formula & space group & case & method & remark & result & measured \\
\hline
MnS & Cmc21 & - & HSE06 & - & magnetic moment per atom 0.00 μ_B/atom & - \\
MnZnPBr & R3m & - & LDA & - & Fermi velocity averaged over the Fermi surface 2.712 10⁵ m/s; largest local magnetic moment (spin contribution) 4.061 Bohr magnetons & - \\
VBN2 & P-6m2 & - & rVV10 & not the ground state & ΔHf 0.03 eV per atom & - \\
PtNiSi (platinum nickel silicide) & F-43m & at 20 GPa & LDA & - & DOS near EF (about ±0.2 eV) 0.554 states/eV per atom; Fermi velocity averaged over the Fermi surface 7.150 10⁵ m/s & - \\
AuTe2I & Pmma & +2.4% biaxial strain in the (001) plane & PBEsol & - & volume per atom 30.6 A^3/atom & unstrained AuTe2I (Pmma): volume 30.24 Å³/atom (diffraction) \\
NaMgGaO3 (sodium magnesium gallium oxide) & C2/c & - & MACE-MPA-0 (machine-learned potential) & - & ΔHf -2.03 eV per atom & - \\
WO3 & Pm-3m & +1.2% uniaxial strain along [111] & MACE-MPA-0 (machine-learned potential) & - & softest optical mode frequency at q = 0 (negative if unstable) -116.7 cm⁻¹ & - \\
TaMoSe4 & P-6m2 & -1.2% biaxial strain in the (0001) plane & rev-vdW-DF2 & - & unit-cell edge length a 3.337 angstrom; length of lattice vector c 13.00 angstrom; density 7.854 g/cc; mean nearest-neighbour distance 2.565 angstrom; shortest bond length from Se to its first coordination sphere 2.546 angstrom; longest center-to-vertex distance in the Se coordination polyhedron 2.584 angstrom & - \\